Simulation summary

Formula	Space group	Theory	Result	experiment
NiMn<sub>2</sub>TeO<sub>6</sub>	P2<sub>1</sub>/c	r²SCAN+U	mean atomic volume 10.8 Å^3/atom	-
KSrSb	P6<sub>3</sub>/mmc	r²SCAN+rVV10	ρ 3.97 g/cm3; energy above the convex hull of competing phases -46 meV/atom; cohesive energy 2.88 eV atom⁻¹	-
VP<sub>2</sub>O<sub>7</sub>	Fdd2	constrained RPA (on PBEsol's bands without spin)	energy needed to transfer an electron from one ion to another, normalized by its orbitals' broadening from hopping 17.33; cRPA U/W ratio of the frontier d bands 13.55; U_cRPA (frontier d bands) 4.8 eV	-
Mg3B2N4	Ccce	HSE06	calculated E<sub>g</sub> 3.86 eV	-
CaC2-II	C2/c	r2SCAN	mean atomic volume 16.1 Å^3/atom	CaC2 (P-1): volume = 16.32 Å³/atom (diffraction)
Ru2IrSb3S3	Pc	PBE	ρ 8.23 g/cm3; energy above the convex hull of competing phases 35 meV/atom; cohesive energy 4.65 eV atom⁻¹	-
MnSn<sub>3</sub>S<sub>4</sub>	Pmn2<sub>1</sub>	r2SCAN	ρ 4.44 g/cm3; energy above the convex hull of competing phases 41 meV/atom; cohesive energy 3.71 eV atom⁻¹	-
Cs<sub>2</sub>NaCrCl<sub>6</sub>	Fm-3m	r²SCAN+rVV10	mean atomic volume 26.6 Å^3/atom	-
CeInGaH	P3m1	r2SCAN	mean atomic volume 19.8 Å^3/atom	-
PbFeF<sub>6</sub>	R-3	r²SCAN+U	ρ 5.17 g/cm3; energy above the convex hull of competing phases 95 meV/atom; DOS at E<sub>F</sub> 0.08 per eV per atom	-
Li<sub>7</sub>Ag<sub>5</sub>Se<sub>6</sub>	C2	r2SCAN	mean atomic volume 19.4 Å^3/atom	-
BaSnS<sub>2</sub>	P2<sub>1</sub>/c	PBEsol, Reuss's bound at 300 K	B<sub>R</sub> (300 K, PBEsol) 20.7 GPa	-